Simulation summary

| formula | symmetry | functional | remark | result | expt. |
|---|---|---|---|---|---|
| Br | I4/m | rVV10 | without LO-TO splitting | highest zone-center phonon 196 cm⁻¹ | Br (Cmce): highest zone-centre phonon 302 cm⁻¹ (Raman spectroscopy) |
| GaPOSeS<sub>2</sub> | P1 | r²SCAN | - | highest zone-centre vibration of the computed cell 972.3 cm⁻¹; energy of mixing from GaPOS3 and GaPOSe3 in the P1 structure 0.684 meV/atom | - |